Computed values

DFT (r2SCAN) run on Al₄Au₇Y₃ [C2/m] finished: average partial charge on yttrium by Bader partitioning = 1.78 e, average partial charge on gold by Bader partitioning = -1.66 e, average partial charge on aluminum by Bader partitioning = 1.57 e
hybrid DFT (HSE06) run on Ca2Zn(PO4)2·2H2O [P-1] finished: calculated minimum direct band gap = 7.18 eV, calculated band gap in the presence of spin-orbit coupling = 6.85 eV
DFT (r2SCAN) run on InNi₂Tm₄Ge₄ [C2/m] finished: mean atomic volume = 19.0 Å3/atom [observed: volume = 19.06 Å³/atom (293 K, diffraction)]
DFT (r2SCAN) run on Zn₃PdLa [P6₃/mmc] finished: volume-normalized absorption cross section of a small nanosphere in water (400–700 nm) = 23 μm²/μm³, volume-normalized absorption cross section of a small nanosphere in water (700–1350 nm) = 4.5 μm²/μm³
DFT (r2SCAN) run on AlAuCu [C2/m] finished: number of electrons in occupied 3d states per Cu atom = 9.8, normalized first moment of the occupied Cu 3d projected density of states about EF = -3.03 eV, number of electrons in occupied 5d states per Au atom = 9.6, normalized first moment of the occupied Au 5d projected density of states about EF = -5.77 eV, number of electrons in occupied 3p states per Al atom = 2.3, normalized first moment of the occupied Al 3p projected density of states about EF = -4.12 eV
DFT (r2SCAN) run on TlCuUS3 [Cmcm] finished: saturation magnetisation μ_0M_s = 0.16 T
DFT (r2SCAN) run on Ir₅RhCr₆ [Immm], 193Ir Mössbauer spectrum finished: mean IS (vs. metallic Ir) = 1.17 mm/s
DFT (r2SCAN) run on RhTi₃N [Cmcm] finished: elastic stiffness constant C11 = 392 GPa, elastic stiffness constant C12 = 129 GPa, elastic stiffness constant C13 = 95.6 GPa, elastic stiffness constant C22 = 304 GPa, elastic stiffness constant C23 = 156 GPa, elastic stiffness constant C33 = 349 GPa
r2SCAN+U shifted to the HSE06 gap run on Mn₂CuO₄ [Imma] finished: calculated optical absorption onset relative to Eg = 0.50 eV, direct-transition absorption onset at α = 10 × 10⁴ cm⁻¹ = 2.56 eV, linear absorption coefficient (direct transitions, 589 nm) = 3.6 per μm, ideal solar cell efficiency for a 0.5 μm thick absorber with direct absorption only = 15.7 %
r2SCAN+rVV10 shifted to the HSE06 gap run on ThEr₃Na₃Te₈ [R3̄m] finished: long-wavelength refractive index = 2.67, high-frequency dielectric constant = 7.14, refractive index at a wavelength of 589 nm = 3.09, optical anisotropy Δn in the long-wavelength limit = 0.222, birefringence Δn at 589 nm = 0.426, direct-transition absorption onset at α = 1 × 10⁴ cm⁻¹ = 2.44 eV
hybrid DFT (HSE06) run on Na3IrCl7 [Cm] finished: calculated energy gap = 1.31 eV
DFT (r2SCAN) run on NpSeF [P6̄m2] finished: mean atomic volume = 20.3 Å3/atom
r2SCAN+rVV10 run on LuLi₃Br₆ [C2] finished: mean atomic volume = 25.1 Å3/atom
r2SCAN+rVV10 run on Bi₅Rh₃La₂ [Cmc2₁] finished: E_f = -0.61 eV/atom
DFT (r2SCAN) run on InRh₄NbMg₂ [P4/mmm] finished: real part of the dielectric constant at a wavelength of 633 nm = 6.2, imaginary permittivity ε″ at 633 nm = 26
r2SCAN+rVV10 run on PbS₂C₂N₂ [C2/c] finished: nearest-neighbour C–N distance = 1.18 Å, nearest-neighbour C–S distance = 1.62 Å, nearest-neighbour Pb–N distance = 2.66 Å
DFT (r2SCAN) run on BaTiAs₂O₈ [P3̄] finished: E_f = -2.27 eV/atom
DFT (r2SCAN) run on GaCu₂Te₂S [Cc] finished: orbital-resolved DOS at EF for Cu 3d (eV⁻¹ per Cu atom) = 0.41, orbital-resolved DOS at EF for Ga 4s (eV⁻¹ per Ga atom) = 0.010, orbital-resolved DOS at EF for Ga 4p (eV⁻¹ per Ga atom) = 0.046, orbital-resolved DOS at EF for Te 5s (eV⁻¹ per Te atom) = 0.010, orbital-resolved DOS at EF for Te 5p (eV⁻¹ per Te atom) = 0.62, orbital-resolved DOS at EF for S 3p (eV⁻¹ per S atom) = 0.34
DFT (r2SCAN) run on GaCuAu₂ [Amm2] finished: mean ε2 over 800–2500 nm (interband only, no Drude term) = 32
r2SCAN+U run on UKGeO₅ [C2/c] finished: number of electrons in occupied 3p states per K atom = 6.0, VBM-referenced center of mass of the occupied K 3p partial DOS = -11.85 eV, number of electrons in occupied 6d states per U atom = 1.6, VBM-referenced center of mass of the occupied U 6d partial DOS = -3.83 eV, number of electrons in occupied 5f states per U atom = 2.5, VBM-referenced center of mass of the occupied U 5f partial DOS = -1.50 eV
r2SCAN+U+rVV10 run on Ga₂MnBr₆Cl₂ [C2/m] finished: E_f = -1.11 eV/atom
r2SCAN+rVV10 run on BaSrSnSe4 [Ama2] finished: magnitude of CQ(Sr) = 54.0 MHz, highest ν_NQR(Sr) = 8.99 MHz, EFG tensor eigenvalue Vzz for Sn = 3.02 ×10²¹ V/m², EFG asymmetry parameter η at the Sn site = 0.71
r2SCAN+rVV10 run on orthorhombic CuGeO₃ finished: B0 = 64 GPa [observed: bulk modulus = 40 GPa]
DFT (r2SCAN) run on Ag₂CuPd₆ [C2/m] finished: ωp = 3.92 eV, r.m.s. Fermi speed = 2.99 ×10⁵ m/s, ρ·λ = 13.6 ×10⁻¹⁶ Ω m², minimum plasma energy ħω_p = 3.18 eV, ħω_p (max) = 4.39 eV, product of resistivity and electron mean free path along the most favourable axis = 12.0 ×10⁻¹⁶ Ω m²
r2SCAN+rVV10 run on La₅P₄S [I4/mmm] finished: density of states at the Fermi level = 0.21 per eV per atom
hybrid DFT (HSE06) run on 3R-MoSeS [R3m] finished: calculated minimum direct band gap = 2.01 eV, calculated band gap in the presence of spin-orbit coupling = 1.35 eV [observed: MoSeS (P3m1): optical gap = 1.78 eV (film, 1 layer, 0 K, photoluminescence of the neutral exciton)]
DFT (r2SCAN) run on GaCaSr₃ [P4₂/mnm] finished: E_f = -0.18 eV/atom
r2SCAN+rVV10 run on C₈H₇BrN₄ [Pca2₁] finished: number of electrons in occupied 2p states per C atom = 2.8, VBM-referenced center of mass of the occupied C 2p partial DOS = -4.74 eV, number of electrons in occupied 1s states per H atom = 0.7, VBM-referenced center of mass of the occupied H 1s partial DOS = -5.51 eV, number of electrons in occupied 2p states per N atom = 3.1, VBM-referenced center of mass of the occupied N 2p partial DOS = -4.34 eV
DFT (r2SCAN) run on Ti₂Zr₂N₃ [C2/m] finished: average volume of zirconium atoms by Bader partitioning = 13.5 Å³, average volume of titanium atoms by Bader partitioning = 11.5 Å³, average volume of nitrogen atoms by Bader partitioning = 12.0 Å³
DFT (r2SCAN) run on Al₂Au₂Y [P4/nmm] finished: bare Drude plasma energy = 5.56 eV, minimum Drude plasma frequency over polarization directions = 4.71 eV, lowest bulk plasmon energy = 12.07 eV, localised surface plasmon Q factor (−ε1/ε2) for 633 nm light = 0.49, solar absorptance at zero transmittance = 37 %, light transmittance τv of a 10 nm layer = 38 %
DFT (r2SCAN) run on LiSi₂O₆As [C2/c] finished: average volume of lithium atoms by Bader partitioning = 3.1 Å³, average volume of silicon atoms by Bader partitioning = 2.8 Å³, average volume of arsenic atoms by Bader partitioning = 12.9 Å³, average volume of oxygen atoms by Bader partitioning = 14.5 Å³
DFT (r2SCAN) run on GeS [P2₁2₁2₁] finished: E(VB) − E(VB−1) = 0.00 eV